Simulation summary

DFT-LDA predicts that GaAl3N4 (space group P3m1) (under uniaxial strain of +1.6% in the [0001] direction, other dimensions fixed) (remark: without LO-TO splitting) has a highest zone-center phonon frequency of 807 cm⁻¹.
As measured, InN (F-43m) has a highest zone-centre phonon of 457 cm⁻¹ (film, Raman scattering). GFN1-xTB (tight binding) gives wurtzite InN (space group P63mc) (+1% biaxial strain in the (11-20) plane, other dimensions held) (remark: without LO-TO splitting) a highest zone-center phonon frequency of 423 cm⁻¹.
SevenNet-l3i5+D3(BJ) (machine-learned potential) predicts that TiSnSSe3 (space group P3m1) (remark: without LO-TO splitting) has a highest zone-center phonon frequency of 310 cm⁻¹.
r2SCAN meta-GGA predicts that Sr4AlGa3Si4H4 (space group P3m1) (remark: without LO-TO splitting) has a highest zone-center phonon frequency of 1305 cm⁻¹.
When SrTiO3 (Pm-3m) is measured, the highest zone-centre phonon is 546 cm⁻¹ (cubic perovskite, earlier experimental reports). DFT-LDA predicts that cubic SrTiO3 (remark: without LO-TO splitting) has a highest zone-center phonon frequency of 559 cm⁻¹.
In experiments on AlP (F-43m), the zone-centre TO phonon is 54.6 meV (300 K). GGA-PBE predicts that cubic AlP (remark: without LO-TO splitting) has a highest zone-center phonon frequency of 426 cm⁻¹.
r2SCAN meta-GGA gives KMgH3 (space group Pm-3m) (biaxial ε_∥ = +1.5%, (001) plane) (remark: without LO-TO splitting) a highest zone-center phonon frequency of 1249 cm⁻¹.
PBE+D3(BJ) predicts that HfSSe (space group P3m1) (-0.75% uniaxial strain along [1-100]) (remark: without LO-TO splitting) has a highest zone-center phonon frequency of 306 cm⁻¹.
DFT-LDA predicts that α-Tl (remark: without LO-TO splitting) has a highest zone-center phonon frequency of 94 cm⁻¹.
Experimentally, InSb (F-43m) has a highest zone-centre phonon of 184.8 cm⁻¹. r2SCAN meta-GGA gives InSb (space group Pa-3) (remark: without LO-TO splitting) a highest zone-center phonon frequency of 168 cm⁻¹.
SevenNet-0 (machine-learned potential) predicts that KLiNb2O6 (space group R3) (remark: without LO-TO splitting) has a highest zone-center phonon frequency of 874 cm⁻¹.
CHGNet 0.3.0 (machine-learned potential) gives α′-Ag3In (space group Pm-3m) (at 15 GPa) (remark: without LO-TO splitting) a highest zone-center phonon frequency of 190 cm⁻¹.
MACE-MPA-0+D3(BJ) (machine-learned potential) gives MgLu2O4 (space group I4/mmm) (external pressure of 4.5 GPa) (remark: without LO-TO splitting) a highest zone-center phonon frequency of 965 cm⁻¹.
r2SCAN meta-GGA predicts that KCd4P3 (space group R-3m) (remark: without LO-TO splitting) has a highest zone-center phonon frequency of 270 cm⁻¹.
Experimentally, unstrained BaZrO3 (cubic perovskite, Pm-3m) has a highest zone-centre phonon of 516 cm⁻¹ (single crystal, infrared reflectivity with Kramers-Kronig analysis). rigid-ion Morse (force field) gives cubic perovskite BaZrO3 (+2.4% uniaxial strain parallel to [111]) (remark: without LO-TO splitting) a highest zone-center phonon frequency of 806 cm⁻¹.
MACE-MPA-0 (machine-learned potential) predicts that Al2Sc5N7 (space group I-4m2) (remark: without LO-TO splitting) has a highest zone-center phonon frequency of 667 cm⁻¹.
SevenNet-0 (machine-learned potential) gives CdCu3S4 (space group P3m1) (remark: without LO-TO splitting) a highest zone-center phonon frequency of 294 cm⁻¹.
PET-OMat-S (machine-learned potential) predicts that Al3PAs2 (space group I-4m2) (remark: without LO-TO splitting) has a highest zone-center phonon frequency of 418 cm⁻¹.
When Sb2SeTe2 (R-3m) is measured, the highest zone-centre phonon is 168 cm⁻¹ (rhombohedral tetradymite-type, 300 K, polarised micro-Raman). vdW-DF-C09 predicts that tetradymite-type Sb2SeTe2 (space group R-3m) (remark: without LO-TO splitting) has a highest zone-center phonon frequency of 183 cm⁻¹.
r2SCAN meta-GGA predicts that hcp Cd (remark: without LO-TO splitting) has a highest zone-center phonon frequency of 95 cm⁻¹.
Measurements on unstrained InGaP2 (alloy, F-43m) find a highest zone-centre phonon of 372 cm⁻¹ (infrared transmission). GGA-PBE gives CuPt-ordered InGaP2 (space group R3m) (biaxial ε_∥ = +0.75%, (0001) plane) (remark: without LO-TO splitting) a highest zone-center phonon frequency of 336 cm⁻¹.
PET-OMAD-S (machine-learned potential) gives Cu4SbAs (space group P4mm) (remark: without LO-TO splitting) a highest zone-center phonon frequency of 221 cm⁻¹.
PET-OMat-S (machine-learned potential) gives a sheet of BSb (remark: without LO-TO splitting) a highest zone-center phonon frequency of 695 cm⁻¹.
EAM (force field) predicts that WMo2 (space group P-3m1) (biaxial ε_∥ = +3.6%, (0001) plane) (remark: without LO-TO splitting) has a highest zone-center phonon frequency of 229 cm⁻¹.